DFT results

TiAl3N4 (space group Pm-3m, #221), constrained to the Al3InN4 lattice
functional: HSEsol
net magnetic moment μ: 0.10 μB per atom

Ni3AuSn2 (space group P63/mmc, #194)
functional: LAK
density of states within about 0.4 eV of the Fermi energy: 0.510 states/eV per atom

CeAg3Bi2 (space group P-3m1, #164)
functional: r²SCAN
heat of formation: -0.24 eV atom⁻¹

ZrMn2Ga3 (space group P4/mmm)
functional: r²SCAN
remark: doubtful: it includes the strain energy of another functional's geometry
heat of formation: -0.26 eV atom⁻¹

C6H15Cl3CuN2O (space group Pna21, #33), at 0.5 GPa
functional: r2SCAN+D3(BJ)
volume per atom: 9.2 Å³/atom
measured: C6H15Cl3CuN2O (Pna21) at ambient pressure: volume 9.76 Å³/atom (93 K, diffraction)

YIn3C3 (space group P63/mmc, #194)
functional: HSE06
calculated minimum vertical band gap: 1.095 eV
hole eff. mass (directional harmonic avg.): 0.227 m₀

Pt2Ni3In4 (space group P3m1, #156)
functional: MACE-MPA-0 (machine-learned potential)
G_VRH: 32.33 GPa
Young's modulus (Voigt–Reuss–Hill average): 87.48 GPa
single-crystal elastic constant C11: 140.1 GPa
single-crystal elastic constant C12: 96.08 GPa
single-crystal elastic constant C13: 63.07 GPa
single-crystal elastic constant C33: 167.8 GPa

UCoGa5 (space group P4/mmm, #123), uniaxial [001] strain of +3%, laterally clamped
functional: PBEsol
density of states within about 0.2 eV of the Fermi energy: 0.755 states/eV per atom
strain energy E_s: 10.02 meV/atom
uniaxial stress (+ tensile, − compressive): 6.105 GPa

InAlSe2 (space group I-42d, #122)
functional: LDA
average electron effective mass: 0.30 m₀

Sc2TeSe (space group Cm, #8)
functional: SevenNet-l3i5 (machine-learned potential)
G_VRH: 31.49 GPa
Young's modulus (Voigt–Reuss–Hill average): 82.55 GPa
largest normal-mode wavenumber at the simulation cell's Brillouin-zone center: 221.1 cm-1
E − E(R3m order, 40% unlike pairs): 45.88 meV/atom
isotropic Poisson ratio (VRH): 0.311
v_L (polycrystal): 4.658 km s⁻¹

Hg3Mg2Te5 (space group R-3m, #166)
functional: SG4
remark: doubtful: the k-mesh, or the interpolation on it, may be too coarse
density of states within about 0.2 eV of the Fermi energy: 0.463 states/eV per atom

TiW7 (space group P4/mmm, #123)
functional: r²SCAN
density of states within about 0.2 eV of the Fermi energy: 0.362 states/eV per atom

ScAl6GaP8 (space group P3m1)
functional: r²SCAN
volume per atom: 21.1 Å³/atom

Ti3TaC2N2 (space group R-3m)
functional: PET-OMAD-S (machine-learned potential)
remark: without LO-TO splitting
top zone-centre optical mode: 710 cm-1

diindium tritelluride (space group I41md, #109)
functional: vdW-DF2
volume per atom: 46.6 Å³/atom
measured: In2Te3 (F-43m): volume 35.18 Å³/atom (diffraction)

In7GaN5As3 (space group P3m1, #156)
functional: revTPSS
remark: doubtful: it includes the strain energy of another functional's geometry
heat of formation: 0.13 eV atom⁻¹

Ta5S8 (space group C2/m), +0.8% biaxial strain in the (100) plane
functional: LDA
density of states within about 0.4 eV of the Fermi energy: 0.378 states/eV per atom

CsAuHgS2 (space group Cmme)
functional: PBEsol
volume per atom: 28.2 Å³/atom

Li8AgAuBr6 (space group Immm, #71)
functional: PET-OMAD-S (machine-learned potential)
remark: without LO-TO splitting
top zone-centre optical mode: 372 cm-1

Hf5Os4Co (space group P4/mmm, #123), -1.5% biaxial strain parallel to (001)
functional: PBEsol
remark: doubtful
density of states within about 0.2 eV of the Fermi energy: 0.461 states/eV per atom
strain energy E_s: 10.68 meV/atom

Ti7Mo (space group P4/mmm, #123)
functional: r²SCAN
mass density: 5.300 g cm⁻³
mean nearest-neighbour distance: 2.765 Å
unit cell dimension a: 4.549 Å
cell length c: 6.525 Å
Ti-site bond distance averaged over the first neighbor shell: 2.937 Å

Co2TiCu2 (space group R-3m, #166)
functional: PBEsol
mass density: 8.379 g cm⁻³
mean nearest-neighbour distance: 2.507 Å
unit cell dimension a: 2.574 Å
cell length c: 30.34 Å
average distance from the Ti site to its 12 nearest neighbors: 2.541 Å

La3Ag3Sb4 (space group I-43d)
functional: r²SCAN
average electron effective mass: 0.30 m₀

MnFe3PdNi5 (space group Pmm2, #25)
functional: MACE-MPA-0 (machine-learned potential)
heat of formation: -0.03 eV atom⁻¹